DFT results

GdCuO2 (R-3m) by DFT (r2SCAN) → max. atomic spin moment ms 6.916 Bohr magnetons
MnO₄Pt (P1̄, #2) by PBE0 → max. atomic spin moment ms 3.130 Bohr magnetons
CoS₆V₂ (C2/m, #12), on the lattice of MnV2S6 by HSE06+D3(BJ) → max. atomic spin moment ms 1.036 Bohr magnetons
F₆GaV (R3̄, #148), +1.5% biaxial strain in the (0001) plane by LDA+U → max. atomic spin moment ms 1.844 Bohr magnetons
Li3RhO4 (Cmmm) by revPBE0 → max. atomic spin moment ms 0.996 Bohr magnetons
Cs₂F₅Ni (P4/mmm, #123) by DFT (PBEsol) → max. atomic spin moment ms 0.591 Bohr magnetons
Fe₅Mn (F4̄3m, #216), at 5 GPa by HISS → max. atomic spin moment ms 4.120 Bohr magnetons
CdMn₂O₆Zr (R3, #146) by DFT-LDA → max. atomic spin moment ms 4.568 Bohr magnetons
C₂CuN₂O₂ (P1̄, #2) by LDA+U (remark: not the ground state) → max. atomic spin moment ms 0.675 Bohr magnetons
SrVO2 (R-3m) by HSEsol (remark: not the ground state) → max. atomic spin moment ms 2.385 Bohr magnetons
F₄MoN₂ (P1̄, #2), +1.6% uniaxial strain along [100] by HISS → max. atomic spin moment ms 1.237 Bohr magnetons
F₆FeFr (R3̄, #148), on the lattice of FrOsF6 by DFT (PBEsol) → max. atomic spin moment ms 2.245 Bohr magnetons
RbCrF6 (R-3), -3.6% biaxial strain in the (0001) plane, other dimensions held by mBJ → max. atomic spin moment ms 0.820 Bohr magnetons
Mg₃Mn₃Se₄Te₂ (P3m1, #156) by hybrid DFT (HSE06) (remark: not the ground state) → max. atomic spin moment ms 4.548 Bohr magnetons
Cl₄CoF₂Sn (P1̄, #2) by hybrid DFT (HSE06) → max. atomic spin moment ms 2.705 Bohr magnetons
CaO₅V₂ (Pmmn, #59) by SOGGA → max. atomic spin moment ms 0.898 Bohr magnetons
CsF₆Os (R3̄, #148), +3% uniaxial strain along [1-100] by DFT (r2SCAN) → max. atomic spin moment ms 1.675 Bohr magnetons, strain energy per atom 1.133 meV atom⁻¹, longitudinal stress in uniaxial tension (+) or compression (−) 0.637 GPa
Cl₃RbV (P6₃/mmc, #194) by mBEEF (remark: not the ground state) → max. atomic spin moment ms 2.685 Bohr magnetons [experimental value: ordered moment = 2.31 μB (for V, extrapolated to 0 K, by neutron scattering)]
α-AuF₆O₂, at 1 GPa by rVV10 → max. atomic spin moment ms 0.323 Bohr magnetons
CrNbO₆Sr₂ (C2/m, #12), at 4 GPa by r2SCAN+rVV10 (remark: not the ground state) → max. atomic spin moment ms 2.464 Bohr magnetons
CaF₆Re (R3̄m, #166), on the lattice of SrReF6 by LDA+SOC → max. atomic spin moment ms 2.272 Bohr magnetons, largest absolute orbital contribution to an atom's magnetic moment 0.204 Bohr magnetons
AcCuO₆Te (P312, #149) by PBEsol0 → max. atomic spin moment ms 1.020 Bohr magnetons
BaFeO₆Ru (P312, #149) by hybrid DFT (HSE06) (remark: doubtful) → max. atomic spin moment ms 2.769 Bohr magnetons
CoCu₂Se₄Si (I4̄2m, #121) by r2SCAN+rVV10 (remark: not the ground state) → max. atomic spin moment ms 2.351 Bohr magnetons
MgNiO2 (I41/amd), +2% biaxial strain in the (001) plane, other dimensions held by hybrid DFT (HSE06) (remark: not the ground state) → max. atomic spin moment ms 1.752 Bohr magnetons, strain energy per atom 9.648 meV atom⁻¹, mean in-plane stress σ∥ (positive = tensile) 7.919 GPa
CuIO₆Sr (P312, #149), +1.5% uniaxial strain along [1-100] by MGGAC → max. atomic spin moment ms 1.030 Bohr magnetons
Rb2MnPbS4 (I-42m) by TASK (remark: not the ground state) → max. atomic spin moment ms 4.518 Bohr magnetons
GdO₄V (P4/nbm, #125), -1% uniaxial strain along [110] by PBEsol+U → max. atomic spin moment ms 6.848 Bohr magnetons
PbRuTeO6 (P312), +2% biaxial strain in the (0001) plane by LAK → max. atomic spin moment ms 1.501 Bohr magnetons
Cl₆Na₂Ru (R3̄, #148), on the lattice of Na2RuBr6 by r2SCAN+rVV10 → max. atomic spin moment ms 1.453 Bohr magnetons
O (P4₂/mnm, #136) by r2SCAN+SOC → max. atomic spin moment ms 0.831 Bohr magnetons, largest absolute orbital contribution to an atom's magnetic moment 0.001 Bohr magnetons
CoSnTa (F4̄3m, #216), on the lattice of VCoSn by DFT (PBEsol) → max. atomic spin moment ms 0.000 Bohr magnetons